First-principles data

tetragonal PtGe4 (P4/nbm) by r2SCAN -> bulk modulus 87 GPa
beta-beryllium by r2SCAN -> bulk modulus 134 GPa; vs measured: Be (hcp, P63/mmc): bulk modulus 115 GPa
Rb2KRhCl6 (P-3m1) by r2SCAN+rVV10 -> bulk modulus 12 GPa
cubic InZnMgCa (F-43m) by r2SCAN -> bulk modulus 44 GPa
orthorhombic PtMg2La (Cmcm) by r2SCAN -> bulk modulus 64 GPa
orthorhombic RhNiW (Imm2) by r2SCAN -> bulk modulus 293 GPa
orthorhombic Ga5Ir2Ba (Immm) by r2SCAN -> bulk modulus 46 GPa
Hf6RuIn2 (P-62m) by r2SCAN -> bulk modulus 117 GPa
tetragonal Ag2RhLa (I4/mmm) by r2SCAN -> bulk modulus 96 GPa
LaZn2Sb2 (P-3m1) by r2SCAN+rVV10 -> bulk modulus 61 GPa
BaLaAu4 (P6/mmm) by r2SCAN -> bulk modulus 62 GPa
cubic InZnCa2 (Fm-3m) by r2SCAN -> bulk modulus 38 GPa
monoclinic Au2Ag3Mg2 (C2/m) by r2SCAN -> bulk modulus 97 GPa
orthorhombic Zn8Ag3La3 (Immm) by r2SCAN -> bulk modulus 74 GPa
hexagonal ZnCu2Mg3Y3 (P-62m) by r2SCAN -> bulk modulus 61 GPa
Gd2NBr3 (P-1) by r2SCAN+rVV10 -> bulk modulus 36 GPa
monoclinic PdNi3Zr3As4 (Pm) by r2SCAN -> bulk modulus 140 GPa
C-type cerous oxide by r2SCAN+U -> bulk modulus 122 GPa; vs measured: Ce2O3 (P-3m1): bulk modulus 111 GPa (powder, high-pressure X-ray diffraction)
rhombohedral PdSrF6 (R-3m) by r2SCAN -> bulk modulus 65 GPa
rhombohedral CrAuTe2 (R-3m) by r2SCAN+rVV10 -> bulk modulus 56 GPa
monoclinic Ti5InSe2S6 (C2/m) by r2SCAN -> bulk modulus 63 GPa
monoclinic lithium platinate (Li2PtO3) (C2/m) by r2SCAN -> bulk modulus 117 GPa
orthorhombic Al4Nb3Ti (Pmn21) by r2SCAN -> bulk modulus 144 GPa
Ag4P2S7 (C2/c) by r2SCAN -> bulk modulus 34 GPa
triclinic C6H11N2O4P (P-1) by r2SCAN+rVV10 -> bulk modulus 13 GPa
orthorhombic PtIr2V (Ama2) by r2SCAN -> bulk modulus 324 GPa
orthorhombic LuO2H2Cl (Pnma) by r2SCAN+rVV10 -> bulk modulus 65 GPa
monoclinic PdRh3Zr4 (Pm) by r2SCAN -> bulk modulus 152 GPa
Zr2TaIn (P4/mmm) by r2SCAN -> bulk modulus 115 GPa
orthorhombic Al11Zr4Ge (Pmmm) by r2SCAN -> bulk modulus 110 GPa
Cr2Pd9Au (P4/mmm) by r2SCAN -> bulk modulus 171 GPa
orthorhombic Sn4IrRuCa2 (Amm2) by r2SCAN -> bulk modulus 81 GPa